orthoferrite SmFeO$_{3}$ (Pnma) / r2SCAN+D3 (remark: 4f levels left out) / theoretical minimum direct band gap 1.65 eV [measured: optical gap 2.06 eV]
γ(H)-Bi$_{2}$MoO$_{6}$ / r2SCAN0 / theoretical bandgap energy 4.94 eV [measured: Bi2MoO6 (orthorhombic gamma (Aurivillius), Pca21): band gap 2.64 eV (powder, UV-visible diffuse reflectance)]
Na$_{2}$Zn$_{3}$(SeO$_{3}$)$_{4}$ (C2/c), at the r²SCAN equilibrium geometry / G0W0 from r2SCAN / theoretical minimum direct band gap 6.44 eV
Mg3Cd (P63/mmc) / BLYP / longitudinal sound speed 3.94 km/s / transverse sound velocity 2.05 km/s / θ$_{Debye}$ 240 K [measured: Debye temperature 290 K]